According to DFT-r2SCAN, Ag2 Ni1 O4 Rh1 (space group P2/m, #10) has a net magnetic moment μ of 0.12 μB per atom.
At the r2SCAN+U+rVV10 level, Co2 F7 Tl3 (space group C2, #5) shows a net magnetic moment μ of 0.00 μB per atom.
According to DFT-r2SCAN, La2ZnRhO6 (space group P21/c) has a net magnetic moment μ of 0.10 μB per atom.
At the r2SCAN+U level, Mg2 O9 V4 (space group C2/c, #15) shows a net magnetic moment μ of 0.40 μB per atom.
According to r2SCAN+U, nickel(II) orthosilicate spinel has a net magnetic moment μ of 0.00 μB per atom.
According to r2SCAN+U+rVV10, NaMn3Br8 (space group C2/m) has a net magnetic moment μ of 1.17 μB per atom.
According to r2SCAN+U, Mo1 O6 Si2 (space group C2/c, #15) has a net magnetic moment μ of 0.22 μB per atom.
According to r2SCAN+rVV10, Cr1 Nb1 Te4 (space group P2/m, #10) has a net magnetic moment μ of 0.00 μB per atom.
According to r2SCAN+U, Cu2 O15 V6 (space group P-1, #2) has a net magnetic moment μ of 0.09 μB per atom.
At the r2SCAN+rVV10 level, Mn1 S4 V1 (space group C2/m, #12) shows a net magnetic moment μ of 0.67 μB per atom.
According to r2SCAN+rVV10, Ba1 Ca1 Ni3 (space group P3m1, #156) has a net magnetic moment μ of 0.09 μB per atom.
At the DFT-r2SCAN level, Ce2 Pb1 Pd2 (space group P4/mbm, #127) shows a net magnetic moment μ of 0.00 μB per atom.
According to r2SCAN+rVV10, C1 Cl1 Pa1 (space group C2/m, #12) has a net magnetic moment μ of 0.00 μB per atom.
According to DFT-r2SCAN, allabogdanite (Fe2P) (space group Pnma) has a net magnetic moment μ of 1.02 μB per atom. In experiments on Fe2P (hexagonal Fe2P type, P-62m), the saturation moment per atom is 0.9567 μB (magnetisation).
According to DFT-r2SCAN, copper chromium diselenide (space group R3m, #160) has a net magnetic moment μ of 0.00 μB per atom.
At the r2SCAN+U level, Ga1 Mo1 O4 (space group I41md, #109) shows a net magnetic moment μ of 0.00 μB per atom.